Computed values

formula, symmetry, case, theory, remark, theoretical band gap [eV], measured
Sc2GeCl2, R-3m, -, DFT-r2SCAN, -, 0.00, -
rhombohedral S, -, -0.75% biaxial strain in the (11-20) plane, DFT (LDA), -, 2.10, unstrained S (Fddd): band gap 2.5 eV
orthorhombic Li8SnGeO8, "Amm2, No. 38", +1.5% shear strain between [010] and [001], mBJ, -, 5.19, -
Ti3N4, Pnma, -, DFT-r2SCAN, -, 0.34, Ti3N4 (phase not stated): optical gap 0.93 eV
tetragonal lanthanum platinum gallium nitride (LaPtGaN), "P4/nmm, No. 129", "+2.4% uniaxial strain along [100], other dimensions held", optB88-vdW, -, 0.00, -
tetragonal Pt-Au compound Pt5Au, "P4/mmm, No. 123", -, HSE03, -, 0.00, -
triclinic palladium platinum silicide (PdPt3Si4), "P-1, No. 2", "-4.5% uniaxial strain along [100], other dimensions held", HISS+SOC, -, 0.00, -
KAt, P63/mmc, -, DFT-HSE06, -, 3.91, -
tetragonal Pb4GeS5, "I4, No. 79", -2.4% biaxial strain in the (001) plane, DFT-PBEsol, -, 0.48, -
Cd2HgZn2Te5, I-4m2, -, DFT-HSE06, -, 1.45, -
monteponite (CdO), -, -, HSE12s, -, 1.20, "band gap 0.84 eV (rocksalt, 300 K, indirect)"
trigonal SrTlO6I, "P312, No. 149", -, DFT-PBEsol, -, 1.62, -
cristobalite-type GeO2, "P41212, No. 92", -, DFT-HSE06, -, 5.33, "GeO2 (rutile, P42/mnm): band gap 4.68 eV (10 K, optical absorption)"
tetragonal Au-Zn-Sn compound AuZn2Sn, "P4/mmm, No. 123", -, DFT-HSE06, -, 0.00, -
monoclinic AgSeO2F, "P21/m, No. 11", -, r²SCAN+D3(BJ), -, 2.77, -
monoclinic yttrium scandium niobium carbide (YScNb3C4), "Cm, No. 8", +1.2% biaxial strain in the (001) plane, DFT-HSE06, -, 0.00, -
Ti5Rh4Al, P4/mmm, -, DFT-HSE06, -, 0.00, -
cubic Pd-In compound Pd3In, "Pm-3m, No. 221", +1.2% biaxial strain in the (110) plane, rSCAN, -, 0.00, -
chrysene (C18H12), -, at 2 GPa, HISS, -, 3.18, "C18H12 (C2/c) at ambient pressure: optical gap 3.3 eV (20 K, transmission EELS)"
hexagonal Y3Sc3RhPbSi, "P-6, No. 174", -3.6% biaxial strain in the (0001) plane, DFT-HSE06, -, 0.00, -
HfCo2Al5, I4/mmm, -, N12, -, 0.00, -
orthorhombic iron copper silicide (FeCuSi), "Cmcm, No. 63", at 8 GPa, DFT-r2SCAN, -, 0.00, -
scheelite-type LuVO4, I41/a, +0.8% uniaxial strain along [100], DFT-PBEsol, -, 2.48, unstrained LuVO4 (I41/amd): band gap 3.8 eV (single crystal)
monoclinic scandium indium aluminum nitride (Sc2In2Al3N7), "Cm, No. 8", -0.8% uniaxial strain along [010], DFT-HSE06, -, 3.03, -
tetragonal MgF2, -, +2% biaxial strain in the (110) plane, DFT-HSE06, -, 9.22, "unstrained MgF2 (P42/mnm): optical gap 11.8 eV (single crystal, approximate one-photon absorption edge)"
monoclinic Cd6S2SeTe3, "Cm, No. 8", +2% biaxial strain in the (001) plane, evGW0@r²SCAN, -, 1.17, -
monoclinic HgAsP, "C2, No. 5", "-3.6% uniaxial strain along [010], other dimensions held", DFT-r2SCAN, -, 0.00, -
monoclinic ZrGe2S3Se3, "Cm, No. 8", -, HSE06+D3(BJ), -, 0.00, -
Mg4SiGeO8, F-43m, -0.75% biaxial strain in the (001) plane, DFT-HSE06, -, 6.06, -
monoclinic titanium zinc bromide (Ti2ZnBr4), "C2/m, No. 12", -, DFT-HSE06, -, 0.55, -
monoclinic Co-Sn compound Co7Sn3, "C2/m, No. 12", -, DFT-PBEsol, -, 0.00, -
Pb4CdTe5, P-6m2, -, DFT (LDA), doubtful: the gap is so narrow that the bands may be crossed or inverted, 0.04, -